formula  space group  case  theory  remark  result  observed
BiVC2  -  sheet  LDA  doubtful  valence band maximum below the vacuum level 6.16 eV  -
hexagonal Ge3Sn  P63mc, No. 186  indium-for-germanium substitution (next to 3 Ge and 1 Sn), site fraction 1/24  PBE+D3(BJ)  doubtful: it includes the strain energy of another functional's geometry  energy of substitution 0.31 eV  -
hexagonal Mo3NaSe3  P63/m, No. 176  (0001) face, slab thickness = 11.3 Å  PBE  -  workfunction 4.53 eV  -
orthorhombic N4Nb3Ta  Fmm2, No. 42  -  PBE  doubtful: it includes the strain energy of another functional's geometry  formation enthalpy -1.16 eV per atom  -
monoclinic C4Nb5TiW2  Pm, No. 6  -  PBEsol  -  avg. distance from W to its 3 NNs 2.129 Å  -
PtAu3  C2/m  (010) surface, 7.1 Å film  SevenNet-l3i5 (machine-learned potential)  -  surface energy σ 1.22 J m-2  -
corundum-type In2O3  -  (0001) face, slab thickness = 9.7 Å  PBE+D3(BJ)  -  computed direct band gap 1.468 eV  bulk In2O3 (bixbyite, Ia-3): band gap 2.9 eV
K3BaSe2Cl  P4/mmm  neutral Se-on-Cl antisite, 28-atom cell, from the pure elements  PBEsol  doubtful  formation energy E_f 2.33 eV  -
cubic NiPS  P213, No. 198  -  PBE  -  lattice parameter a 5.551 Å  a = 5.539 Å (diffraction)
cubic Cu2O  Pn-3m, No. 224  -  PBEsol  -  cell volume per atom 12.6 Å³ per atom  volume 12.96 Å³/atom (diffraction)
trigonal HfN2Zr  P-3m1, No. 164  bismuth-for-zirconium substitution, site fraction 1/8  LDA  -  near-Fermi-level density of states (DOS, window half-width ≈ 0.4 eV) 0.255 states/eV per atom  -
trigonal AlInNSb  P3m1, No. 156  (11-20) face, slab thickness = 5.8 Å  LDA  doubtful: it includes the strain energy of another functional's geometry  surface energy σ 0.52 J m-2  -
rock salt NZr  Fm-3m, No. 225  neutral interstitial nitrogen, calculated in a cell of 32 atoms  r²SCAN  -  maximum change in position of a host atom 0.328 Å  -
hexagonal AlC2Nb3  P63/mmc, No. 194  -  PBEsol  -  near-Fermi-level density of states (DOS, window half-width ≈ 0.4 eV) 0.303 states/eV per atom  -
tetragonal As2BaCo2  I4/mmm, No. 139  (101) face, slab thickness = 7.4 Å  WC  -  net spin moment 0.00 μB/atom  -
LaOBiTe2  P4/nmm  (110) surface, 4.2 Å film  HSE06  doubtful: the cells may differ in a second way, such as a distortion that only some of them made, so their differences needn't come from the stated change  computed direct band gap 1.267 eV  -
orthorhombic O4TiZr  P21212, No. 18  (010) face, slab thickness = 10.3 Å  PBE  -  surface energy σ 0.97 J m-2  -
orthorhombic GeO4Si  C2221, No. 20  (110) face, slab thickness = 5.1 Å  HSE06@PBE  -  valence band maximum below the vacuum level 9.83 eV  -
orthorhombic CW2  -  (001) face, slab thickness = 7.8 Å  PBEsol  -  workfunction 4.05 eV  CW2 (phase not stated): work function 4.58 eV (Richardson value, A = 190 A/cm2K2, thermionic emission)
monoclinic GeN2OSi  Cm, No. 8  -  HSEsol  -  computed energy gap 4.81 eV  -
Mg2AlIn  P2/m  Zn substituting for Al, 1 in 8  PET-MAD-S 1.6 (machine-learned potential)  -  energy of substitution -0.08 eV  -
YSc2In2N5  Imm2  (010) surface, 4.6 Å film  r²SCAN  -  surface energy σ 1.03 J m-2  -
orthorhombic IrPt  Pmmn, No. 59  cobalt-for-platinum substitution, site fraction 1/16  PET-OMat-S (machine-learned potential)  -  energy of substitution -0.17 eV  -
monoclinic HfMgO8Ta2  C2, No. 5  neutral oxygen vacancy (site 2 of 4), relative to the pure elements, supercell of 24 atoms  PW91  doubtful: it includes the strain energy of another functional's geometry  formation energy E_f 6.06 eV  -
NbPdS6Ta  -  sheet  PBE  -  near-Fermi-level density of states (DOS, window half-width ≈ 0.4 eV) 0.156 states/eV per atom; mixing enthalpy ΔH_mix with respect to Ta2PdS6 and Nb2PdS6 in the same 2D structure -0.016 meV per atom  -
tetragonal AlGeNa  P4/nmm, No. 129  (100) face, slab thickness = 12.4 Å  MS2  doubtful: it includes the strain energy of another functional's geometry  surface energy σ 0.61 J m-2  -
rhombohedral LiMn3O8Zn2  R3m, No. 160  -  PBEsol  -  mass density 5.166 g/cc; ⟨dNN⟩ 1.921 Å; lattice parameter a 5.721 Å; unit-cell edge length c 14.65 Å; avg. distance from Zn to its 4 NNs 2.009 Å  -
tetragonal O4RuW  P-421m, No. 113  -  PBEsol  -  elastic modulus C44 106.0 GPa  -
tetragonal ClOY  P4/nmm, No. 129  barium-for-yttrium substitution, site fraction 1/8  LDA  doubtful: it relaxed to a cell whose proportions differ from the given one's by over 8%  total magnetization of the cell 0.615 μ_B; maximum atom-resolved spin moment 0.062 μ_B  -
rhombohedral C4HfNb2V  R3m, No. 160  -  PBE  -  near-Fermi-level density of states (DOS, window half-width ≈ 0.2 eV) 0.419 states/eV per atom  -
TiMoAl4  Amm2  Si substituting for Al (site 3 of 4), 1 in 24  r²SCAN  -  energy of substitution 0.16 eV  -
H-phase AlNTi2  -  (11-20) face, slab thickness = 7.5 Å  PBE  -  computed energy gap 0.00 eV  bulk AlNTi2 (MAX phase, P63/mmc): band gap 0 eV (a metal, no gap)